Calculated properties

r²SCAN gives monoclinic Na4AgWO6 (No. 12) an enthalpy of formation of -1.8 eV atom⁻¹.
PBE gives monoclinic U4Si3 (No. 12) a ρ_calc of 13.41 g/cc, a signed distance to the hull of all other phases (positive above) of 16 meV per atom, a crystal binding energy relative to isolated atoms of 5.85 eV atom⁻¹ and a N(EF) of 1.47 per eV per atom.
LDA predicts that KCdAs (P63/mmc) (compare: structure) has a volume in the local-density approximation of 27.58 Å³ per atom and an energy of formation ΔEf (DFT-LDA) of -0.413 eV atom⁻¹.
HSE06 gives cubic Ba2CaTeO6 (No. 225) a theoretical band gap Eg of 5.2 eV.
r2SCAN+rVV10 predicts that monoclinic Hg2O (mercurous oxide) (No. 15) has an incompressibility of 44 GPa.
r2SCAN+U predicts that tetragonal Li2AgFeO4 (No. 119) has an incompressibility of 124 GPa.
r²SCAN gives orthorhombic BeSiN2 (beryllium silicon nitride) (No. 26) an incompressibility of 241 GPa.
r²SCAN gives monoclinic Mn3Al (No. 4) a ρ_calc of 5.63 g/cc, a crystal binding energy relative to isolated atoms of 3.46 eV atom⁻¹ and a N(EF) of 0.53 per eV per atom.
r2SCAN+U gives hexagonal Sr3CoO5 (No. 186) a volume of 15 Å³ per atom.
r2SCAN+rVV10 predicts that tetragonal BaNi2As2 has a magnetic moment per atom of 0.0 μB per atom.
When Mn0.5Fe2.5O4 (alloy, spinel, Fd-3m) is measured, the saturation moment per atom is 0.643 μB. r2SCAN+U gives monoclinic MnFe5O8 (No. 12) a maximum on-site magnetic moment of 4.09 μ_B, a saturation magnetization of 0.69 T and a FM stabilisation energy against the most favourable competing order of -237 meV per magnetic atom.
r²SCAN gives Ba2HfReO6 (Pmma) a volume of 14 Å³ per atom.
r2SCAN+rVV10 predicts that orthorhombic KBiTi2O6 (No. 38) has an enthalpy of formation of -2.7 eV atom⁻¹.
PBE gives orthorhombic ScTa2B2O (No. 65) a volume of 12 Å³ per atom.
r2SCAN+rVV10 predicts that trigonal Zr2OCl (No. 164) has a ρ_calc of 5.17 g/cc, a crystal binding energy relative to isolated atoms of 6.11 eV atom⁻¹ and a N(EF) of 0.57 per eV per atom.
As measured, Mo2O3(PO4)2 (Pnma) has a volume of 13.79 Å³/atom (diffraction). r2SCAN+U predicts that triclinic Mo2O3(PO4)2 (No. 2) has a volume of 13 Å³ per atom.